Lattice constant c: calculated and measured

Li2SrSnS4 (I-42m)
- calculated, PBEsol: 7.829 Å
- experiment: 7.918 Å (tetragonal)

Ba2ZnN2 (I4/mmm)
- calculated, r²SCAN: 12.94 Å
- calculated, PBEsol: 12.81 Å
- calculated, PBE: 12.96 Å
- experiment: 13.055 Å (diffraction)

ErBi2O4Cl (P4/mmm)
- calculated, PBEsol: 8.851 Å
- experiment: 8.877 Å (diffraction)

δ′-NbN
- calculated, LDA: 5.475 Å
- calculated, r²SCAN: 5.581 Å
- calculated, PBE: 5.566 Å
- calculated, PBEsol: 5.506 Å
- experiment: 5.548 Å (hexagonal)
- experiment: 5.535 Å (δ', anti-NiAs type, nominal formula, NbNx)
- experiment: 5.547 Å (δ', anti-NiAs type)
- experiment: 5.549 Å (δ', anti-NiAs type, 298 K)